First-principles data

r2SCAN0 gives hexagonal CsMnBr3 [P6_3/mmc, No. 194] a formation energy of -1.80 eV atom⁻¹.
PBE+D3 predicts that BaFe12O19 [P63/mmc] (remark: D3 may have made this false) has a formation energy of -1.42 eV atom⁻¹.
r2SCAN meta-GGA predicts that ferruccite (NaBF4) has a formation energy of -3.18 eV atom⁻¹. In experiments on it, the formation enthalpy is -3.187 eV/atom (298 K, Kubaschewski's thermochemical tables).
r2SCAN+rVV10 gives cubic perovskite KZnF3 a formation energy of -2.88 eV atom⁻¹.